Computed values

At the DFT (LDA) level, HRhS2 (space group Pmn21) shows a volume of 15 Å³ per atom. According to DFT-PBEsol, L12 CrNi3 has a volume of 11 Å³ per atom. At the MACE-MPA-0 (machine-learned potential) level, KO3I (space group P21/m) shows a volume of 21 Å³ per atom. As measured, KO3I (P1) has a volume of 17.78 Å³/atom (diffraction). According to DFT-PBEsol, MgHfSn2 (space group R-3m) has a volume of 22 Å³ per atom.